* orthorhombic potassium plumbate in No. 36: DFT (r2SCAN) calculated minimum direct energy gap 1.83 eV
* orthorhombic Ni2MnSi in No. 59: DFT (r2SCAN) modulus of rigidity 54 GPa, modulus of elasticity 147 GPa
* tetragonal CsKHg2Cl6 in No. 97: HSEsol magnetic moment per atom 0.0 Bohr magnetons per atom
* tetragonal DySbTe in No. 129: DFT-PBE (remark: 4f moments left out) magnetic moment per atom 0.0 Bohr magnetons per atom
* tetragonal Nb2W3S2 in No. 139: r2SCAN+rVV10 average volume per atom 17 Å³/atom
* cubic LiFeCr4Se8 in No. 216: DFT (r2SCAN) average volume per atom 21 Å³/atom
* ZrRhGa in P-62m: DFT (r2SCAN) magnetic moment per atom 0.0 Bohr magnetons per atom
* orthorhombic SmNi4Ge in No. 65: DFT-PBE (remark: 4f moments left out) magnetic moment per atom 0.0 Bohr magnetons per atom
* I-Cu2WS4 in I-42m: r2SCAN+rVV10 calculated density 4.96 g/cc, decomposition energy (negative if stable) 39 meV per atom, cohesive energy of the solid 4.66 eV/atom
* LaAu2Bi in P63/mmc: DFT (r2SCAN) calculated density 12.13 g/cc, decomposition energy (negative if stable) 1 meV per atom, cohesive energy of the solid 4.06 eV/atom, N(EF) 0.26 per eV per atom
* rhombohedral (H3O)I in No. 160: derived from diffusion Monte Carlo on cohesion (with LDA's fixed nodes, against r2SCAN+rVV10) reduction in cohesive energy by diffusion Monte Carlo 0.04 eV/atom
* cubic CeCoAs in No. 216: DFT-PBE calculated density 7.81 g/cc, decomposition energy (negative if stable) 173 meV per atom, cohesive energy of the solid 4.90 eV/atom
* tetragonal SrLaCd in No. 127: DFT (r2SCAN) magnetic moment per atom 0.0 Bohr magnetons per atom
* Li2NiAlO4 in Imma: r2SCAN+U magnetic moment per atom 0.2 Bohr magnetons per atom
* hexagonal RbKTe in No. 194: r2SCAN+rVV10 calculated band gap 2.2 eV
* tetragonal VMo9 in No. 83: DFT (r2SCAN) magnetic moment per atom 0.0 Bohr magnetons per atom
* LuCuS2 in P2/m: DFT (r2SCAN) formation energy from the elements -1.6 eV/atom
* orthorhombic CoMnS2 in No. 26: hybrid DFT (HSE06) bandgap calculated with the HSE06 hybrid functional 2.04 eV
* tetragonal CsRbSe in No. 87: hybrid DFT (HSE06) calculated minimum direct energy gap 2.53 eV
* CoMo2S4 in C2/m: DFT (r2SCAN) calculated density 5.69 g/cc, decomposition energy (negative if stable) 94 meV per atom, cohesive energy of the solid 4.72 eV/atom, N(EF) 0.47 per eV per atom
* tetragonal YbAu2 in No. 139: DFT-PBE average volume per atom 21 Å³/atom; vs measured: volume = 19.53 Å³/atom (diffraction)
* hexagonal BaAuGa in No. 194: DFT (r2SCAN) calculated density 7.86 g/cc, cohesive energy of the solid 3.42 eV/atom, N(EF) 0.86 per eV per atom
* IrAsTe in P213: hybrid DFT (HSE06) calculated minimum direct energy gap 2.00 eV
* Y4Zr3O12 in P-1: DFT (r2SCAN) calculated density 5.41 g/cc, decomposition energy (negative if stable) -13 meV per atom, cohesive energy of the solid 7.40 eV/atom